Calculated properties

Within DFT (r2SCAN), Ca6HfS8 (Fm-3m) (-3% uniaxial strain along [111]) is found to have a mean electron mass of 0.56 m_e.
ordered SrMn2Si1.5Ge0.5 (Amm2, no. 38) (pressurized to 8 GPa) was studied in DFT (r2SCAN) (remark: doubtful: the cells may be in different spin or electronic states, so their differences needn't come from the stated change), where its density of states within about 0.2 eV of the Fermi level equals 0.461 states/eV per atom, its spin polarisation near the Fermi level equals -34.15 % and its largest spin moment on one atom equals 2.519 μB.
Within hybrid DFT (HSE06), Sn2TiO4 (P42/mbc) (+1.5% biaxial strain in the (001) plane) is found to have a computed smallest direct gap of 2.089 eV. Measurements on Sn2TiO4 (P42/mbc) find an optical gap of 1.5 eV (roughly, the onset of the photovoltage, at an unstated temperature, by surface photovoltage spectroscopy, on a powder).
Ba2FePbO6 (Fm-3m) was studied in DFT (r2SCAN) (remark: not the ground state), where its net moment equals 0.4 μB/atom.
Within DFT (LDA), Mg2PtPd3 (Cmmm, no. 65) (+1.5% (001) biaxial strain) is found to have a density of states within about 0.2 eV of the Fermi level of 0.439 states/eV per atom.
Within WC, Pd3Fe (P63/mmc, no. 194) is found to have a density of states within about 0.2 eV of the Fermi level of 0.688 states/eV per atom, a spin polarisation near the Fermi level of -49.36 % and a largest spin moment on one atom of 3.304 μB. When Pd3Fe (phase not stated) is measured, the ordered moment is 3 μB (for Fe).
Within DFT (PBEsol), Ba5YC6 (C2/m, no. 12) (pressurized to 1 GPa) (remark: doubtful: the result may have an error that comes from the set-up or the analysis) is found to have a longest distance from Ba to its first shell of neighbours of 3.106 Å.
PdSnF6 (R-3m, no. 166) was studied in DFT (r2SCAN), where its hole mass (harmonic mean over directions) equals 1.724 m_e.
Within DFT (r2SCAN), C14H20MnN2S10 (P-1, no. 2) (remark: doubtful) is found to have a mean electron mass of 3.36 m_e.
Within HSE06+D3, AgAuCl4 (C2/m, no. 12) (+1.5% [001] uniaxial strain) is found to have a longest distance from Ag to its first shell of neighbours of 2.699 Å and a mean transverse strain of -0.433 %.
Within hybrid DFT (HSE06), Li7Cu (Fmmm, no. 69) is found to have a computed band gap of 0.0 eV.
Within DFT (PBEsol), Na2PdS2 (Cmc21, no. 36) is found to have a volume of 20 Å³/atom.
Within DFT (LDA), ordered PbSe0.8Te0.2 (I4/mmm, no. 139) is found to have a computed band gap of 0.3 eV.
Si2S3 (P-31m, no. 162) was studied in LAK (remark: doubtful: it includes the strain energy of another functional's geometry), where its energy of formation equals -0.3 eV/atom.
ZrWS3Se (Pm) (+1.5% uniaxial strain along [001]) was studied in GFN1-xTB (tight binding) (remark: doubtful: it relaxed to a cell whose proportions differ from the given one's by over 8%), where its density of states within about 0.2 eV of the Fermi level equals 0.876 states/eV per atom, its energy relative to the unstrained cell equals 1.097 meV/atom and its uniaxial stress, positive in tension equals 1.044 GPa.
IrPtNi3Al5 (P4mm, no. 99) (-1.2% (001) biaxial strain) was studied in BLYP, where its density of states within about 0.2 eV of the Fermi level equals 0.331 states/eV per atom.
ScAg5As (P4/mmm, no. 123) (+2% (001) biaxial strain) was studied in hybrid DFT (HSE06), where its volume equals 20 Å³/atom.
HfSn2PtSe8 (P3m1, no. 156) was studied in DFT (LDA) (remark: doubtful: the gap is so narrow that the bands may be crossed or inverted), where its computed band gap equals 0.1 eV.
Au3InBi (P3m1, no. 156) ((0001) plane strained biaxially by +3%, remaining dimensions unchanged) was studied in OFR2 (remark: doubtful), where its energy relative to the unstrained cell equals 21.14 meV/atom.
Within HSE06+D3(BJ), TeSeO4 (Pmm2, no. 25) is found to have a computed band gap of 2.6 eV.
Within DFT (PBEsol), Mn3Fe (P63/mmc, no. 194) is found to have a density of states within about 0.2 eV of the Fermi level of 1.230 states/eV per atom.
Lu4Sc2IrO12 (P1, no. 1) was studied in vdW-DF-C09, where its largest spin moment on one atom equals 1.455 μB.
Within BEEF-vdW, CrGeAl2 (I4/mmm, no. 139) (pressurized to 15 GPa) is found to have a net moment of 0.0 μB/atom.
CsRb2ReO4 (P-421m, no. 113) was studied in DFT (LDA), where its volume equals 20 Å³/atom.